Simulation summary

## perovskite EuTiO₃ [Pm-3m], (001) in-plane biaxial strain of +1%
SevenNet-l3i5 (machine-learned potential) results
atomic volume: 12.4 Å³ per atom
experiment: unstrained EuTiO3 (Pm-3m): volume = 11.91 Å³/atom (diffraction)

## Ni2B [I4/mcm]
GGA-PBEsol results
D(E) averaged from about 0.2 eV below to about 0.2 eV above E_F: 0.604 states/eV per atom

## cubic YSn₃, -3.6% [111] uniaxial strain, lateral dimensions fixed
DFT-LDA results
mean magnitude of the group velocity on the Fermi surface: 7.061 10⁵ m/s

## Mn1 Na1 O2 [P-1], (001) in-plane biaxial strain of -2%
MACE-MPA-0+D3(BJ) (machine-learned potential) results
strain energy: 9.077 meV per atom
avg. in-plane stress (+ = tension): -6.822 GPa

## ordered CdS₀.₅Se₀.₅ [Cm]
r²SCAN results
cell length a: 15.71 Å
cell length b: 4.254 Å
lattice constant c: 10.12 Å
density ρ: 5.133 g cm⁻³
mean NN distance: 2.577 Å

## Pt1 S4 Sn1 [P2/m]
DFT-LDA results
theoretical E_g: 0.59 eV

## 4H-SiC
MACE-MPA-0+D3(BJ) (machine-learned potential) results
atomic volume: 10.4 Å³ per atom
experiment: SiC (R3m): volume = 10.35 Å³/atom (diffraction)

## Cu3PS4 [Pmn21]
HSE results
theoretical E_g: 2.14 eV